MoSTe (Cm), +3% uniaxial strain along [010] by r2SCAN+D3(BJ) → lattice constant a 13.77 Å, lattice constant b 3.451 Å, lattice constant c 10.04 Å, density 6.330 g/cm³, mean distance to the nearest neighbour 2.500 Å, shortest distance from Mo to its first shell of neighbours 2.374 Å
TiSiO4 (I-4, #82) by DFT (PBEsol) → bulk modulus 103 GPa
Rb2Ag2TiSe4 (C222) by DFT (LDA) → calculated band gap 1.3 eV
YCu4Zn2 (I4/mmm, #139), +2.25% biaxial strain in the (001) plane by DFT (PBEsol) → volume 15 Å³ per atom
ZrPtIn (P-62m, #189) by DFT (PBEsol) → lowest optical phonon at the zone centre (negative if imaginary) 70.80 cm⁻¹
scheelite-type YVO4 (I41/a) by DD-RSH-CAM → calculated smallest direct gap 5.837 eV [experiment: YVO4 (zircon, I41/amd): band gap 3.8 eV (single crystal, optical absorption and reflectance)]
spinel Mg2GeO4, +2% biaxial strain in the (001) plane by hybrid DFT (HSE06) → calculated smallest direct gap 5.030 eV [experiment: Mg2GeO4 (spinel, Fd-3m): optical gap 5.1 eV (film, spectroscopic ellipsometry)]
ScIn2N3 (P-3m1, #164) by MS2 → formation energy -0.6 eV per atom
Pb2MgSSe2 (Imm2, #44), -0.75% uniaxial strain along [100] by DFT (r2SCAN) → calculated band gap 0.8 eV
BeCd2O3 (Imm2), on the lattice of BeMg2O3 by DFT (PBEsol) (remark: doubtful) → mean electronic relative permittivity 5.547, long-wavelength refractive index (mean over directions) 2.355
RuPdGa2 (Fm-3m, #225) by PBEsol+SOC → density of states within about 0.2 eV of the Fermi level 0.434 states/eV per atom, mean Fermi velocity 4.844 10⁵ m/s
LiIBr2 (P63/mmc), +2% uniaxial strain along [1-100], other dimensions held by DFT (PBEsol) (remark: without LO-TO splitting) → highest zone-center phonon frequency 251 cm⁻¹
TaNbVSi6 (P2, #3) by PET-MAD-S 1.6 (machine-learned potential) (remark: without LO-TO splitting) → highest zone-center phonon frequency 421 cm⁻¹
Pb2CuAuO4 (P4/mmm, #123) by HISS → calculated band gap 0.0 eV
CaSn2N2 (R-3m, #166) by vdW-DF2 → elastic constant C13 9.18 GPa, elastic constant C33 23.54 GPa, elastic constant C44 1.52 GPa, Poisson's ratio (Hill average) 0.317
LaAuO3 (P2_1/m, #11) by r2SCAN+D3(BJ) → calculated band gap 2.0 eV
B3AlN3As (Cm, #8) by HISS → shear modulus (Hill average) 197.1 GPa, Young's modulus (Hill average) 470.1 GPa, Poisson's ratio (Hill average) 0.193, Vickers hardness (empirical estimate) 29.76 GPa, longitudinal speed of sound in a polycrystal 11.04 km/s, transverse speed of sound in a polycrystal 6.810 km/s
CoNiAg (I4mm, #107) by DFT (r2SCAN) → lowest optical phonon at the zone centre (negative if imaginary) 112.7 cm⁻¹
BSi2P (I-42d, #122), at 4 GPa by DFT (PBEsol) (remark: without LO-TO splitting) → highest zone-center phonon frequency 793 cm⁻¹
AuIrSe2 (R-3m) by hybrid DFT (HSE06) → calculated smallest direct gap 2.216 eV
CsNaCdSe2 (I-4m2, #119), on the lattice of CsNaCdS2 by hybrid DFT (HSE06) → calculated smallest direct gap 2.380 eV
YPd2Al (P6_3/mmc, #194) by HSE12 → volume 19 Å³ per atom
Mo3Cu (P2/m, #10) by DFT (PBEsol) → lowest optical phonon at the zone centre (negative if imaginary) 53.89 cm⁻¹
SrGdO4 (Cm) by DFT (PBEsol) → spin polarisation near the Fermi level 99.07 %, shear modulus (Hill average) 29.10 GPa, Young's modulus (Hill average) 77.59 GPa, largest spin moment on one atom 6.770 μB, Poisson's ratio (Hill average) 0.333, longitudinal speed of sound in a polycrystal 4.472 km/s